Simulation summary

Within LDA, Bi2Te2Se (R-3m) (-4.5% biaxial strain in the (0001) plane) is found to have a frequency of the lowest Γ-point optical mode (negative values denote imaginary frequencies) of 43.32 cm⁻¹.
Within PW91, MgNiO2 (R-3m) (-1.2% biaxial strain in the (0001) plane) is found to have a m_e* of 1.90 m_e.
Cs₆OBr₄ (R3̄c, no. 167) ((0001)-plane biaxial strain: +0.8%) was studied in PET-OMAD-S (machine-learned potential), where its volume per atom equals 42 Å^3/atom.
Within GFN1-xTB (tight binding), Si₂CGe (Pmn2₁, no. 31) ((001)-plane biaxial strain: -0.75%) is found to have a density of states within about 0.2 eV of the Fermi energy of 0.066 states/eV per atom, an energy difference ΔE with respect to the unstrained lattice of 1.077 meV/atom and a direction-averaged in-plane stress σ_ip (positive for tension) of -1.397 GPa.
Within WC, W₂MoS₉ (Cmmm, no. 65) is found to have a density of states within about 0.4 eV of the Fermi energy of 0.605 states/eV per atom.
Within PBEsol, YScSi₂O₇ (C2, no. 5) is found to have a frequency of the lowest Γ-point optical mode (negative values denote imaginary frequencies) of 126.5 cm⁻¹, an average ε_∞ of 3.459 and a long-wavelength index of refraction (isotropic average) of 1.860.
MgAgN (Pnma, no. 62) was studied in PBEsol, where its computed E_gap equals 0.0 eV.
Cd₃SnS₂Te₂ (P4/mmm, no. 123) (external pressure of 2 GPa) was studied in PET-OMat-S (machine-learned potential), where its volume per atom equals 25 Å^3/atom.
Ba3HfSn2O9 (P4/mmm) (on the lattice of Sr3HfSn2O9) was studied in PBEsol, where its hole eff. mass (directional harmonic avg.) equals 1.775 m_e.
Within PBEsol, LaYSc₂O₆ (Cm, no. 8) (+1.5% uniaxial strain parallel to [100]) is found to have a m_e* of 1.43 m_e.
Within HSE06@PBE, ordered GeZr₀.₅Hf₀.₅O₃ (P4/mmm, no. 123) is found to have a computed E_gap of 2.7 eV.
ordered GaP₀.₃₇₅As₀.₂₅Sb₀.₃₇₅ (Pm, no. 6) was studied in SevenNet-0 (machine-learned potential), where its shear modulus (VRH average) equals 21.00 GPa and its E_Hill equals 55.65 GPa.
La₂ScAlO₆ (R3̄, no. 148) was studied in PBEsol (remark: doubtful), where its m_e* equals 2.35 m_e.
TiNiGa (P6̄2m, no. 189) was studied in PBEsol, where its density of states within about 0.2 eV of the Fermi energy equals 0.603 states/eV per atom.
Within PBEsol, Bi₃AsS₃ (R3m, no. 160) is found to have a heat of formation of -0.1 eV/atom.
Within PBE+U, AuCoSnF₇ (Cmcm, no. 63) is found to have a heat of formation of -2.1 eV/atom.
CoNi3Si8 (C2/m) (+1.5% uniaxial strain along [010]) was studied in r²SCAN, where its density of states within about 0.4 eV of the Fermi energy equals 0.165 states/eV per atom.
Within r2SCAN+D3(BJ), gadolinium cuprate (Gd₂CuO₄) (I4/mmm, no. 139) is found to have a volume per atom of 13 Å^3/atom. In experiments on Gd2CuO4 (I4/mmm), the volume is 12.85 Å³/atom (diffraction).
fluorite-type lutetium dihydride was studied in LDA, where its density of states within about 0.2 eV of the Fermi energy equals 0.193 states/eV per atom and its avg. Fermi velocity v_F equals 7.102 10⁵ m/s.
Within PBEsol, vanadium (V) (Im3̄m, no. 229) is found to have a density of states within about 0.2 eV of the Fermi energy of 1.725 states/eV per atom, an avg. Fermi velocity v_F of 4.037 10⁵ m/s, a shear modulus (VRH average) of 41.76 GPa, an elastic modulus C11 of 291.8 GPa, an elastic modulus C12 of 149.4 GPa and an elastic modulus C44 of 28.77 GPa. In experiments on it, the shear modulus is 46.8 GPa (ultrasonic), the C11 is 228 GPa (cubic, single crystal, 293 K), the C12 is 118.7 GPa (bcc, single crystal, 298 K) and the C44 is 43 GPa (single crystal, 300 K).
Within PBE, Li2GaAlO4 (C2/m) (+3% biaxial strain in the (010) plane) is found to have a computed E_gap of 4.3 eV.
Ta₄O₅S₅ (P1̄, no. 2) was studied in r²SCAN (remark: doubtful: it includes the strain energy of another functional's geometry), where its heat of formation equals -1.7 eV/atom.
Within PBE+D3(BJ), AuIn (Pm3̄m, no. 221) (remark: doubtful) is found to have an avg. Fermi velocity v_F of 9.960 10⁵ m/s.
Within PBE, potassium strontium vanadate (KSrVO₄) (Pnma, no. 62) ((100)-plane biaxial strain: +1.5%) is found to have a unit-cell edge length a of 7.475 angstrom, a lattice parameter b of 6.018 angstrom, a c-axis length of 10.23 angstrom, a density ρ of 3.488 g/cc, an average nearest-neighbour interatomic distance of 1.969 angstrom and a min. Sr–1NN distance of 2.606 angstrom. Experiment gives KSrVO4 (Pnma) a = 7.4, b = 5.812, c = 9.961 Å (diffraction, on the paper's own axes).
Within PBEsol, ordered Ba₀.₇₅Sr₀.₂₅Te (Pm3̄m, no. 221) (+2% uniaxial strain parallel to [110]) is found to have a frequency of the lowest Γ-point optical mode (negative values denote imaginary frequencies) of 39.08 cm⁻¹, an average ε_∞ of 6.232 and a long-wavelength index of refraction (isotropic average) of 2.496.
Within r²SCAN, NbTi₃Si₂Ge₂ (Pmm2, no. 25) is found to have a density of states within about 0.2 eV of the Fermi energy of 0.466 states/eV per atom.
Within PBEsol, ordered Cd₀.₅Hg₀.₂₅Zn₀.₂₅S (P3m1, no. 156) (P3m1 atomic arrangement with 40% mixed pairs) is found to have a unit-cell edge length a of 4.040 angstrom, a c-axis length of 13.33 angstrom, a density ρ of 5.456 g/cc and an average nearest-neighbour interatomic distance of 2.451 angstrom.
Within r²SCAN, AgCuAl (C2/m, no. 12) is found to have a min. Al–1NN distance of 2.597 angstrom and a distance from Al to its farthest first-shell neighbor of 2.932 angstrom.
Within PBEsol, ordered Hf₀.₂₅Ti₀.₇₅O₂ (C2/m, no. 12) ((100)-plane biaxial strain: +3%) is found to have a computed E_gap of 1.9 eV.
CdHg₅Te₆ (P31m, no. 157) (+0.75% shear deformation between [11̄00] and [0001]) was studied in PBEsol, where its average nearest-neighbour interatomic distance equals 2.818 angstrom, its min. Hg–1NN distance equals 2.819 angstrom and its distance from Hg to its farthest first-shell neighbor equals 2.827 angstrom.
ilmenite-type manganese metastannate (+1.5% uniaxial strain parallel to [11̄00]) was studied in PBE0, where its magnetic moment per atom equals 0.0 μB per atom.
Within PET-OMat-S (machine-learned potential), HfCo₂ (Fd3̄m, no. 227) is found to have a volume per atom of 13 Å^3/atom. Experimentally, it has a volume of 13.68 Å³/atom (diffraction).